Simulation summary

* BaAu3Ag2 (P6/mmm): HSE06 density of states within about 0.2 eV of the Fermi level 0.414 states/eV per atom
* Mg2Ga (P4/nmm): MACE-MPA-0 (machine-learned potential) volume 21 Å³ per atom [experiment: Mg2Ga (P-62c): volume 20.15 Å³/atom (diffraction)]
* MgCd4S2Se3 (R3m): r2SCAN+D3(BJ)-ATM theoretical smallest direct gap 1.344 eV
* Li2LaAlO4 (I-42m): GGA-PBEsol theoretical band gap 4.7 eV
* Ti2CSb (R-3m): HSE06 (remark: doubtful: it includes the strain energy of another functional's geometry) formation energy -0.7 eV per atom
* Cs2Rb2TlBr5 (C2): LDA (remark: doubtful: it includes the strain energy of another functional's geometry) energy of mixing from Cs4TlBr5 and Rb4TlBr5 in the I4 structure 5.546 meV/atom
* Pt2CoNi (C2/m): LDA+SOC density of states within about 0.2 eV of the Fermi level 1.250 states/eV per atom, largest spin moment on one atom 1.850 μB, largest orbital moment on one atom, in size 0.060 μB
* Sc3InN4 (P4/mmm), +1.5% uniaxial strain along [001]: GGA-PBEsol volume 12 Å³ per atom
* FeNiPd2P2 (P-4m2): PET-OMat-S (machine-learned potential) volume 13 Å³ per atom
* TiBrCl2 (P1): BEEF-vdW formation energy -1.6 eV per atom
* SrZnOTe (P6_3mc), +1.5% biaxial strain in the (10-10) plane, other dimensions held: r²SCAN mean distance to the nearest neighbour 2.240 Å, shortest distance from Sr to its first shell of neighbours 2.495 Å, longest distance from Sr to its first shell of neighbours 2.506 Å
* CaAuSb (P63mc), -2.4% uniaxial strain along [1-100]: HSE06 volume 25 Å³ per atom [experiment: unstrained CaAuSb (P63/mmc): volume 23.85 Å³/atom (diffraction)]
* Mg4SSe3 (Pm-3m): BLYP theoretical smallest direct gap 1.942 eV
* Sc3Ir2Ni (Cmmm): HSE12 density of states within about 0.2 eV of the Fermi level 0.340 states/eV per atom
* CdSiF6 (R-3): WC hole mass (harmonic mean over directions) 2.699 m_e
* Ge2Sn3Si2C (Amm2): PBEsol+SOC density of states within about 0.4 eV of the Fermi level 0.276 states/eV per atom